In the lab, unstrained Cr2B (CuAl2 type, I4/mcm) shows a density of 6.53 g/cm³ (theoretical (X-ray) density). In the lab, unstrained Cr2B (Fe2B type, I4/mcm) shows a = 5.18, c = 4.31 Å. r2SCAN gives CuAl2-type dichromium boride (+2% uniaxial strain parallel to [001]) a unit-cell edge length a of 5.078 angstrom, a lattice parameter c of 4.322 angstrom, a crystallographic density Dx of 6.842 g/cm^3, a mean distance to the closest neighbouring atom of 2.175 angstrom, a d_min(B–first shell) of 2.161 angstrom and a longest B bond length in the first coordination shell of 2.182 angstrom.
PBEsol gives ordered Cd2Sn0.5Si0.5O4 (P3m1, trigonal) a formation enthalpy of -1.5 eV per atom.
PBEsol gives Br7 Cu1 Rb2 (I4/mmm, tetragonal) a computed smallest direct gap of 0.394 eV.
PET-OMAD-S (machine-learned potential) gives C5 Si2 Ta2 Ti1 (P3m1, trigonal) (P3m1 ordered phase, 30% dissimilar pairs) a GH of 77.22 GPa, a Hill-averaged Young's modulus of 204.7 GPa, an elastic tensor component C11 of 324.9 GPa, an elastic tensor component C12 of 115.7 GPa, an elastic tensor component C13 of 129.6 GPa and an elastic tensor component C33 of 364.0 GPa.
r2SCAN predicts that Cu2 Ru1 Sc4 Zn1 (R-3m, rhombohedral) has a formation enthalpy of -0.4 eV per atom.
Experimentally, SnSe (Fm-3m) has a volume of 27.27 Å³/atom (diffraction). LDA gives beta-SnSe (Cmcm) an average volume per atom of 25 A^3/atom.
LMBJ gives Mo3 S1 Se5 (Cm, monoclinic) a computed bandgap of 1.1 eV.
PBEsol predicts that Ag1 Pd8 (I4/mmm, tetragonal) has an average volume per atom of 15 A^3/atom.
r2SCAN gives Co5 Ir1 Pt2 (Amm2, orthorhombic) an average volume per atom of 13 A^3/atom.
HSE06 predicts that CuAl2-type dimolybdenum boride (+1% uniaxial strain parallel to [001]) has an electronic density of states near the Fermi level (within about 0.2 eV) of 0.466 states/eV per atom.
When Ni0.5Pt0.5 (alloy, Fm-3m) is measured, the ordered moment is 0.28 μB (for Ni, magnetic diffuse neutron scattering). r2SCAN+SOC predicts that L10 NiPt has an electronic density of states near the Fermi level (within about 0.2 eV) of 1.014 states/eV per atom, a max. atomic spin moment ms of 0.862 Bohr magnetons and a largest magnitude of the atomic orbital moment μL of 0.065 Bohr magnetons.
r2SCAN predicts that Fe4 Mn1 Ni3 (Pmm2, orthorhombic) (remark: doubtful: it includes the strain energy of another functional's geometry) has a formation enthalpy of 0.1 eV per atom.
r2SCAN gives Ni3 Ti2 V1 (R-3m, rhombohedral) (+2% uniaxial strain parallel to [1-100]) an electronic density of states near the Fermi level (within about 0.2 eV) of 1.285 states/eV per atom, a strain energy Es of 3.654 meV/atom and a uniaxial stress σ (positive in tension) of 4.548 GPa.
r2SCAN predicts that TaFeGa5 (P4/mmm) has an average volume per atom of 15 A^3/atom.
MACE-MPA-0 (machine-learned potential) gives O6 Ru2 Sr1 (P6_3/mcm, hexagonal) a min. optical phonon freq. at Γ (imag. as negative) of 43.76 cm⁻¹.
rev-vdW-DF2 gives Hf1 Pt2 S8 Sn1 (P2/m, monoclinic) an average electron effective mass of 0.50 m_0.
Experiment gives C3H9Br2IS (C2/c) a volume of 15.46 Å³/atom (293 K, diffraction). PBEsol predicts that C3H9Br2IS (C2/c, monoclinic) has an average volume per atom of 15 A^3/atom.
AM05 gives As1 In3 P2 (I-4m2, tetragonal) an average volume per atom of 26 A^3/atom.
MACE-MPA-0 (machine-learned potential) predicts that Ta1 Ti3 (I4/mmm, tetragonal) (remark: doubtful: it relaxed to a cell whose proportions differ from the given one's by over 8%) has an elastic tensor component C11 of 112.0 GPa, an elastic tensor component C12 of 149.5 GPa, an elastic tensor component C13 of 128.3 GPa, an elastic tensor component C33 of 189.3 GPa and an elastic tensor component C44 of 54.93 GPa.
Measurements on CrSi2 (P6222) find a formation enthalpy of -80 kJ/mol (298 K). HSE06 gives chromium disilicide (CrSi2) (P4/mmm, tetragonal) (remark: not the ground state; doubtful: it includes the strain energy of another functional's geometry) a formation enthalpy of 0.0 eV per atom.
HSE06 predicts that Ag4 Ge1 S8 Ti1 Zn2 (C2, monoclinic) (at the lattice parameters of Ag4Zn2TiGeSe8) has a computed smallest direct gap of 2.416 eV.
PBEsol predicts that Co1 P2 Rh4 Sr1 (Immm, orthorhombic) has an electronic density of states near the Fermi level (within about 0.2 eV) of 0.589 states/eV per atom.
PET-OMAD-S (machine-learned potential) predicts that barium dicarbide (BaC2) (C2/m, monoclinic) has a min. optical phonon freq. at Γ (imag. as negative) of 173.3 cm⁻¹.
r2SCAN+rVV10 gives Pt1 Se3 Sn1 Te3 Zr1 (Cm, monoclinic) (+2.4% biaxial strain parallel to (100)) an electronic density of states near the Fermi level (within about 0.4 eV) of 0.207 states/eV per atom.